Computed values

PET-OMAD-S (machine-learned potential) run on AlGa4YN6 (space group P3m1) (remark: without LO-TO splitting) finished: highest Γ-point phonon frequency = 746 cm^-1
r2SCAN run on Cs2AuAs (space group Cmcm), -0.75% biaxial strain in the (001) plane (remark: without LO-TO splitting) finished: highest Γ-point phonon frequency = 200 cm^-1
HSE12s run on MgBaB2O5 (space group C2) (remark: without LO-TO splitting) finished: highest Γ-point phonon frequency = 1426 cm^-1
r2SCAN run on NiPt2Ir (space group Pmmm) (remark: doubtful; without LO-TO splitting) finished: highest Γ-point phonon frequency = 212 cm^-1
r2SCAN run on zincblende aluminum arsenide, +3% strain along the [110] axis, no transverse cell relaxation (remark: without LO-TO splitting) finished: highest Γ-point phonon frequency = 351 cm^-1 [measured: unstrained AlAs (zinc blende, F-43m): highest zone-centre phonon 363 cm⁻¹ (Raman)]
HSE06 run on InPd5As (space group P4/mmm) (remark: without LO-TO splitting) finished: highest Γ-point phonon frequency = 236 cm^-1
rVV10 run on W3Te5Se (space group Cm), same cell size and shape as W3Te5S (remark: without LO-TO splitting) finished: highest Γ-point phonon frequency = 245 cm^-1
PBEsol run on Al3ScZn2O8 (space group R-3m), same cell size and shape as Zn2ScGa3O8 (remark: without LO-TO splitting) finished: highest Γ-point phonon frequency = 654 cm^-1